According to B3LYP, orthorhombic palladium diselenide (Pbca) (remark: it relaxed far from the starting structure; the highest polar mode's) has a zone-center TO phonon frequency of 247 cm^-1.
At the PBE0 level, europium manganite (EuMnO3) (Pnma) shows an elastic constant C33 of 258 GPa, an elastic constant C44 of 98.9 GPa and an elastic constant C66 of 89.4 GPa.
According to r2SCAN0, antifluorite rubidium(I) oxide has a heat of formation of -1.0 eV atom⁻¹. As measured, it has a formation enthalpy of -339 kJ/mol (298 K).
At the r2SCAN meta-GGA level, bcc elemental iron (Im-3m) shows a magnetic moment per atom of 2.6 μB/atom. As measured, it has a saturation moment per atom of 2.22 μB (from saturation magnetisation).
At the HSE06 hybrid DFT level, EuGe3Ir (I4mm) shows a bulk modulus of 98 GPa. Experiment gives EuGe3Ir (I4mm) a bulk modulus of 101.4 GPa (powder, synchrotron XRD in neon).
According to HSE06, changed by as much as spin-orbit coupling changes the semilocal one, BIBO (BIBO) (r2SCAN-optimized structure) has a calculated energy band gap of 4.9 eV. When it is measured, the band gap is 4.55 eV (single crystal).
At the DD-r2SCANH level, indium monoarsenide (InAs) (lattice parameters and atomic positions from r2SCAN+rVV10) shows a calculated direct gap Eg^dir of 0.44 eV. In experiments on InAs (F-43m), the band gap is 0.42 eV (zinc blende).
At the revTPSS level, BiMn2O5 (Pbam) shows a unit-cell edge length a of 7.481 Å, a lattice constant b of 8.596 Å and a lattice parameter c of 5.731 Å. Experimentally, it has a = 7.54, b = 8.534, c = 5.766 Å (diffraction, on the paper's own axes).
According to B3LYP, CsTe3TmZn (Cmcm) has a volume per atom of 39 Å³ per atom. In the lab, it shows a volume of 34.86 Å³/atom (153 K, diffraction).
At the r2SCAN meta-GGA level, GeLi2Zn (F-43m) shows a unit-cell edge length a of 6.096 Å. As measured, it has a = 6.123 Å (cubic, single crystal, 298 K, single-crystal X-ray diffraction).
At the revPBE level, CsHoTe3Zn (Cmcm) shows a volume per atom of 39 Å³ per atom. Experimentally, it has a volume of 35.31 Å³/atom (153 K, diffraction).
According to OFR2, 1T-hafnium(IV) telluride (P-3m1) has a longitudinal wave velocity vl of 2.47 km/s, a transverse sound velocity of 1.53 km/s and a T_Debye of 153 K.
At the PET-OMAD, harmonic, on a structure that the potential relaxed and DFT didn't level, gamma-copper monoiodide (remark: without LO-TO splitting) shows a highest optical phonon frequency at Γ of 144 cm^-1. When it is measured, the highest zone-centre phonon is 133 cm⁻¹ (single crystal, 80 K, Raman).
According to revPBE+D3, La4Cu6MnS10 (P-1) (remark: D3 may have made this false; in its own antiferromagnetic order) has a magnetic moment per atom of 0.0 μB/atom.
According to vdW-DF2, B2 caesium chloride has a heat of formation of -2.3 eV atom⁻¹. Measurements on it find a formation enthalpy of -442.8 kJ/mol (298 K).
According to HSEsol, scheelite-type strontium molybdate(VI) (remark: of the electrons alone, at long wavelengths) has a real part of the refractive index of 1.84 and a birefringence of 0.00226. Measurements on it find a refractive index of 1.91 (at 589 nm).
At the rVV10 level, rock-salt RbH (Fm-3m) shows a volume per atom of 26 Å³ per atom. When it is measured, the volume is 27.35 Å³/atom (298 K, diffraction).
According to optB86b-vdW, rock-salt yttrium(III) nitride has a heat of formation of -1.9 eV atom⁻¹. Measurements on it find a formation enthalpy of -301 kJ/mol (298 K).
According to revPBE, vanadium aluminium carbide MAX phase has a longitudinal wave velocity vl of 8.39 km/s, a transverse sound velocity of 5.19 km/s and a T_Debye of 740 K. Experimentally, it has a longitudinal speed of sound of 7.989 km/s (polycrystal, ultrasonic speeds of sound), a transverse speed of sound of 4.913 km/s (polycrystal, ultrasonic speeds of sound) and a Debye temperature of 658 K (211 MAX phase, calorimetric).
At the PBE0 level, olivine-type S4Tm2Zn (remark: 4f levels left out) shows a calculated direct gap Eg^dir of 4.08 eV. Measurements on S4Tm2Zn (Pnma) find a band gap of 3.6 eV (olivine type).
According to HSE06+D3, 6H-Ba3O9Sb2Zn has a unit-cell edge length a of 5.797 Å and a lattice parameter c of 14.346 Å. Measurements on it find a = 5.857 Å (6-layer polytype, 295 K, powder X-ray diffraction).
At the BEEF-vdW level, half-Heusler PtSnTi shows a calculated energy band gap of 0.7 eV.
According to optB88-vdW, K4Nb2S11 (Pca2_1) has a volume per atom of 26 Å³ per atom. Measurements on K4Nb2S11 (Pca21) find a volume of 25.87 Å³/atom (293 K, diffraction).
At the vdW-DF-cx level, gamma-titanium monoaluminide (P4/mmm) shows an elastic constant C33 of 176 GPa, an elastic constant C44 of 118 GPa and an elastic constant C66 of 40.8 GPa.
At the BEEF-vdW level, strontium dinitrate (Sr(NO3)2) (Pa-3) shows a unit-cell edge length a of 7.981 Å. In experiments on it, a = 7.83 Å (G2_1 type, cubic).
At the optB88-vdW level, CdMoTeO6 (P-421m) shows a heat of formation of -1.7 eV atom⁻¹.
At the vdW-DF-cx level, niningerite (magnesium monosulfide) shows a zone-center TO phonon frequency of 240 cm^-1. In experiments on it, the zone-centre TO phonon is 251 cm⁻¹ (NaCl type).
According to DFT-LDA, K3SmAs2S8 (C2/c) has a heat of formation of -0.9 eV atom⁻¹.
At the AM05 level, CsCl-type IrZr shows a magnetic moment per atom of 0.0 μB/atom.
At the r2SCAN0 level, iron(III) oxychloride (FeOCl) (Pmmn) shows a heat of formation of -1.7 eV atom⁻¹. In experiments on FeOCl (Pmmn), the formation enthalpy is -407.1 kJ/mol (298 K).
At the BEEF-vdW level, B1 hafnium(IV) carbide shows a volume per atom of 13 Å³ per atom.
At the vdW-DF-cx level, NdTe2 (P4/nmm) shows a unit-cell edge length a of 4.449 Å and a lattice parameter c of 9.073 Å. Experimentally, NdTe2 (P4/nmm) has a = 4.413, c = 9.026 Å (diffraction).